compound, space group, case, method, remark, result, measured
Sn2Si2Ge3C, Cm, +1.5% biaxial strain in the (100) plane, PET-OMat-S (machine-learned potential), -, volume 23 Å³/atom, -
cubic perovskite YAlO3, -, -, DFT (PBE), -, shear modulus (Hill average) 137.7 GPa; Young's modulus (Hill average) 336.4 GPa; energy relative to the R-3c structure 104.0 meV/atom, -
BaIn2Al2, Imm2, -, DFT (PBEsol), -, formation energy -0.3 eV/atom, -
ordered Ta0.5Nb0.5N, P3m1, -, DFT (PBEsol), doubtful: it includes the strain energy of another functional's geometry, formation energy -0.9 eV/atom, -
Nb3WO8, Cmmm, -, r2SCAN meta-GGA, -, formation energy -2.6 eV/atom, -
Li2TaOF5, P31, -, r2SCAN meta-GGA, -, computed band gap 5.1 eV, -
InAlNSb, P3m1, -, rSCAN, -, density of states within about 0.2 eV of the Fermi level 0.187 states/eV per atom, -
ZrMoCo6, Pmm2, -, SevenNet-l3i5 (machine-learned potential), without LO-TO splitting, highest zone-center phonon 263 cm-1, -
HfZrVN3, P3m1, -, r2SCAN meta-GGA, doubtful, volume 11 Å³/atom, -
LaScS2Cl2, R3m, at 6 GPa, MACE-MPA-0+D3(BJ) (machine-learned potential), -, volume 22 Å³/atom, -
Rb5CuSe3, P-62m, -, r²SCAN+D3(BJ), doubtful: it includes the strain energy of another functional's geometry, formation energy -1.0 eV/atom, -
NbWS2Se2, -, "freestanding sheet, +4.5% biaxial strain in its plane", DFT (PBEsol), -, computed band gap 0.0 eV, -
Zr2Ti2CN3, R-3m, +0.75% biaxial strain in the (0001) plane, r2SCAN meta-GGA, -, lattice constant a 3.169 Å; lattice constant c 30.65 Å; density 6.207 g/cm³; mean distance to the nearest neighbour 2.220 Å; shortest distance from C to its first shell of neighbours 2.177 Å; longest distance from C to its first shell of neighbours 2.177 Å, -
Mg5CdO6, Cm, -, r²SCAN+D3(BJ)-ATM, -, computed band gap 2.7 eV, -
CdZn4S5, R3m, -, mBJ, -, computed band gap 3.1 eV, "CdZn4S5 (alloy, F-43m): band gap = 3.25 eV (film, 190 nm, optical absorption)"
Ge3N4, P31c, +1% biaxial strain in the (0001) plane, r2SCAN meta-GGA, -, volume 13 Å³/atom, -
LaTiAl2O6, R32, at 7.5 GPa, DFT (PBEsol), -, lattice constant a 5.156 Å; lattice constant c 12.73 Å; density 5.723 g/cm³; mean distance to the nearest neighbour 1.928 Å; mean distance from the Ti site to its 12 nearest neighbours 2.592 Å, -
YSc6InN8, C2/m, at 12 GPa, DFT (PBE), -, volume 11 Å³/atom, -
Ta2Nb2WSi5, R-3m, -, DFT (PBE), -, volume 17 Å³/atom, -
1T-TiTe2, -, on the lattice of HfTe2, DFT-LDA, -, computed band gap 0.0 eV, "unstrained TiTe2 (P-3m1): band gap = 0 eV (metallic, no gap)"
ordered Ga0.2Al0.8As, R3m, -, PET-OMat-S (machine-learned potential), -, shear modulus (Hill average) 39.91 GPa; Young's modulus (Hill average) 99.44 GPa; Poisson's ratio (Hill average) 0.246; Vickers hardness (empirical estimate) 6.026 GPa; longitudinal speed of sound in a polycrystal 5.521 km/s; transverse speed of sound in a polycrystal 3.205 km/s, -
ordered Hf0.8Zr0.2S0.4Se1.6, P3m1, -, PBE+D3(BJ), -, volume 24 Å³/atom, -
ordered Sn0.5Ge0.5S, Cmc21, -, rev-vdW-DF2, -, electron effective mass 0.31 m_e, -
Nb3Mo5N8, Cm, +1.6% uniaxial strain along [100], PET-MAD-S 1.6 (machine-learned potential), -, volume 10 Å³/atom, -
HfTi3Si2Ge2, Pm, +1% uniaxial strain along [100], DFT (PBEsol), -, computed band gap 0.0 eV, -
Hf2ZrGeSe8, R3m, -, DFT (PBE), -, volume 23 Å³/atom, -
SiC, P-6m2, +3.6% biaxial strain in the (0001) plane, GFN1-xTB (tight binding), -, lowest optical phonon at the zone centre (negative if imaginary) 11.18 cm⁻¹, -
Pb6CdZnSe8, P2/m, +1.5% biaxial strain in the (001) plane, PET-OMAD-S (machine-learned potential), -, "energy relative to the unstrained cell 2.187 meV/atom; mean in-plane stress, positive in tension 0.893 GPa", -
RuIr3O8, R-3, -1.6% biaxial strain in the (0001) plane, AM05, -, volume 9 Å³/atom, -
ordered YSc0.5In0.5N2, P2/m, -, MACE-MPA-0 (machine-learned potential), -, volume 13 Å³/atom, -
Ga3AlAs4, P3m1, +2.4% uniaxial strain along [0001], DFT (PBEsol), -, volume 23 Å³/atom, -
chalcopyrite CuGaTe2, I-42d, -, PET-MAD-S 1.6 (machine-learned potential), -, bulk modulus 51 GPa, bulk modulus = 44 GPa (chalcopyrite)